Computed values

According to SevenNet-l3i5 (machine-learned potential), a rock-salt scandium(III) nitride(110) slab in Fm-3m (slab thickness = 11.2 Å) has a surface energy of 2.56 J/m^2.
At the PBE level, F substituting for O (next to 3 V) in Al3V3C4O4 in Pm (25% F) shows a density of states N(E) averaged over approximately E_F ± 0.4 eV of 0.309 states/eV per atom, an electron spin polarization in an energy window around E_F of 59.21 %, a total spin magnetic moment of the cell of 3.17 Bohr magnetons and a maximum local spin moment of 1.313 Bohr magnetons.
At the PBE level, a Ga2Al2P3As(11-20) slab in R3m (slab thickness = 7.9 Å) shows a surface energy of 0.74 J/m^2.
At the PET-MAD-S 1.6 (machine-learned potential) level, HfZr2Ti2N5 in I4/mmm shows a formation energy of -1.93 eV/atom.
At the PBE level, neutral Pt on the W site (site 2 of 2) in W2IrPt in Pmm2 (32 atoms per supercell, pure elements as reference) shows a formation energy E_f of 0.46 eV.
According to PBE0, substitutional Sr on the Ba site in orthorhombic barium dihydride (on 1 of 8 sublattice sites) has a calculated largest spacing between adjacent energy levels near the Fermi level of 4.464 eV and a calculated electronic gap between occupied and empty levels of 4.464 eV.
At the PET-OMat-S (machine-learned potential) level, neutral interstitial Zn in MgCdZn2O4 in P1 (32 atoms per supercell, pure elements as reference) shows a formation energy E_f of 2.65 eV.
At the r2SCAN level, a CsCl-type cobalt monoaluminide(110) slab (slab thickness = 12.0 Å) shows an E_vac − E_F of 4.93 eV.
At the r2SCAN+SOC level, a (10-10)-oriented slab of germanium(II) telluride (t ≈ 7 Å, outermost Te atoms replaced with Se) shows an ionization energy of 4.76 eV.
At the LDA level, a Pd substitutional in metallic silver (on 1 of 27 sublattice sites) (remark: doubtful) shows a density of states N(E) averaged over approximately E_F ± 0.4 eV of 0.328 states/eV per atom.
At the PBE level, the (10-10) surface of Ta2NbC3 in P-3m1 (13.7 Å film) shows an average nearest-neighbor distance of 2.141 Å, a slab thickness between the outermost nuclei of 12.47 Å and a closest atom–atom distance of 2.010 Å.
As measured, bulk Sn (Fd-3m) has a band gap of 0 eV (at an unstated temperature). At the PBEsol level, a lonsdaleite-type elemental tin(10-11) slab (H-passivated thin film, t = 8.8 Å) shows a calculated minimum vertical band gap of 0.628 eV.
According to RPBE, a 2D sheet of HfZrTiSe6 in R3 (2-layer slab) (remark: doubtful) has a density of states N(E) averaged over approximately E_F ± 0.2 eV of 0.097 states/eV per atom.
At the PBEsol level, In2Al3P5 in Imm2 shows a lowest zone-center optical phonon frequency (negative if imaginary) of 63.99 1/cm and an ε_∞ (isotropic average) of 9.285.
At the r2SCAN+D3(BJ) level, a sheet of In2TeSe in P3m1 (2 layers) shows a cleavage energy E_cl of 0.25 J/m^2.
At the PBEsol level, CoCuTe4 in P21/c shows a density of states N(E) averaged over approximately E_F ± 0.4 eV of 0.416 states/eV per atom.
At the PET-OMat-S (machine-learned potential) level, a neutral La vacancy in AuCu3-type LaPd3 (32-atom supercell, Pd-rich conditions) shows a formation energy E_f of 1.66 eV.
According to AM05, a hafnium titanate(100) slab in P-421m (slab thickness = 9.4 Å) (remark: doubtful: it includes the strain energy of another functional's geometry) has a surface energy of 0.97 J/m^2.
At the PBE level, substitutional In on the Cd site (site 3 of 3) in Cd3ZnS2Se2 in Pm (on 1 of 12 sublattice sites) shows a substitution energy E_sub of 0.75 eV.
According to PBEsol, an In2GaAs3(100) slab in I-4m2 (slab thickness = 4.2 Å) has an ionization energy of 5.08 eV.
At the PBE level, a (110)-oriented slab of lithium zinc nitride (t ≈ 10 Å, outermost Li atoms replaced with Ag) shows an average nearest-neighbor distance of 2.077 Å, a geometric thickness (center to center of the outermost atoms) of 10.75 Å and a distance from a substituent to the closest unsubstituted atom of the slab of 2.427 Å.
According to PBEsol, Sr2CaAsBr3 in P4/mmm has a hole effective mass m_h* harmonically averaged over directions of 0.324 m₀, a Voigt–Reuss–Hill shear modulus of 21.26 GPa, a Young's modulus (Voigt–Reuss–Hill average) of 52.80 GPa, a highest phonon frequency at q = 0 for the cell used in the calculation of 164.3 1/cm, a mixing energy relative to Ca3AsBr3 and Sr3AsBr3 in the Pm-3m structure of 15.66 meV/atom and a Poisson's ratio (Voigt–Reuss–Hill average) of 0.242.
At the PBE level, an anti-rutile dititanium nitride(001) slab (slab thickness = 7.5 Å) shows a density of states N(E) averaged over approximately E_F ± 0.2 eV of 0.929 states/eV per atom.
At the r2SCAN level, Ba2CeSnO6 in P4/mmm shows a V/N of 15.8 A^3/atom.
According to PBE, Sc2InAl3N6 in P31m (remark: doubtful: it includes the strain energy of another functional's geometry) has a formation energy of -1.14 eV/atom.
At the PBE level, Na3Ag2Cl5 in C2/m shows a V/N of 22.6 A^3/atom.
As measured, KBH4 (P42/nmc) has a volume of 12.01 Å³/atom (diffraction). According to RPBE+D3, cubic potassium tetrahydridoborate in F-43m has a V/N of 13.1 A^3/atom.
According to PBE, a TiTaSi4(110) slab in F222 (slab thickness = 6.3 Å) has a density of states N(E) averaged over approximately E_F ± 0.2 eV of 0.660 states/eV per atom.
At the PBE level, a (11-20)-oriented slab of tantalum(III) nitride (approximately 10 Å thick) shows an E_vac − E_F of 4.43 eV.
According to HSE06, substitutional Bi on the S site in a sheet of WSSe (on 1 of 12 sublattice sites) (remark: doubtful: the k-mesh, or the interpolation on it, may be too coarse) has an ionization energy of 5.58 eV.
According to PET-OMAD-S (machine-learned potential), Al3GaSbAs3 in R3m has a V/N of 24.3 A^3/atom.
According to PBEsol, the (11-20) surface of L11 NiCu in R-3m (7.5 Å film) has a total magnetic moment per atom of 0.19 μB/atom.